Simulation summary

Q: What does MACE-MPA-0 (machine-learned potential) give for Ge-site Al in Zn2SnGeO6 (space group R3) (1 in every 4 substituted)?
A: The substitution energy is -2.74 eV.

Q: What does r2SCAN+D3(BJ) give for a neutral Si vacancy (next to 3 Ge, 2 Si and 5 W) in W2GeSi3 (space group Amm2) (vs. pure elements, 36 atoms/cell) (remark: doubtful: it includes the strain energy of another functional's geometry)?
A: The formation enthalpy is 2.39 eV.

Task: estimate the GGA-PBEsol result for the (110) surface plane of L10 PdNi (t_film = 9.4 Å).
Answer: DOS within ~0.2 eV of EF 1.628 states/eV per atom, spin polarization P close to the Fermi level -72.73 % and largest local spin magnetic moment μ_spin 0.902 μB

Q: What does GGA-PBEsol give for the (10-10) surface plane of MgCaO2 (space group R-3m) (t_film = 5.5 Å)?
A: The ionization potential (IP) is 4.51 eV.

Q: What does PET-MAD-S 1.6 (machine-learned potential) give for In5P3As2 (space group Cm)?
A: The Voigt–Reuss–Hill shear modulus is 27.51 GPa, the Hill-averaged Young's modulus is 71.73 GPa, the polycrystalline Poisson's ratio ν (Hill average) is 0.304, the calculated Vickers hardness (empirical relation) is 4.154 GPa, the longitudinal wave speed cL in a polycrystal is 4.389 km/s and the transverse wave speed cT in a polycrystalline solid is 2.330 km/s.

Q: What does vdW-DF-C09 give for NbWTe4 (space group Cm)?
A: The DOS within ~0.2 eV of EF is 0.555 states/eV per atom.

Q: What does MACE-MPA-0 (machine-learned potential) give for Se-site Cl (site 1 of 4) in NbW2MoSe8 (space group Pmm2) (1 in every 16 substituted) (remark: doubtful: it includes the strain energy of another functional's geometry)?
A: The substitution energy is 0.59 eV.

Task: estimate the LDA result for ZrTiN (space group Pmn21).
Answer: a-axis length 3.121 Å, lattice parameter b 5.121 Å, c-axis lattice parameter 5.097 Å, crystal density 6.241 g/cm3, mean nearest-neighbour distance 2.114 Å and separation of the closest pair of atoms 2.062 Å

Q: What does LDA give for Al-site Ga (next to 4 Cu and 4 Ir) in IrCoCuAl3 (space group P4mm) (1 in every 12 substituted)?
A: The DOS within ~0.4 eV of EF is 0.331 states/eV per atom, the net spin magnetic moment per cell is 0.003 μB and the largest local spin magnetic moment μ_spin is 0.001 μB.

Q: What does PBEsol+D3(BJ) give for a two-dimensional crystal of MgNSe3 (space group R-3) (2 ML)?
A: The DOS within ~0.2 eV of EF is 0.191 states/eV per atom.

Task: estimate the GGA-PBEsol result for the (100) surface plane of Ru2Si (space group Pnma) (t_film = 7.9 Å).
Answer: surface energy 2.82 J/m^2

Task: estimate the PET-OMat-S (machine-learned potential) result for Ni3Sn4 (space group C2/m).
Answer: mean atomic volume 18.2 Å³ per atom
In the lab, it shows a volume of 17.86 Å³/atom (diffraction).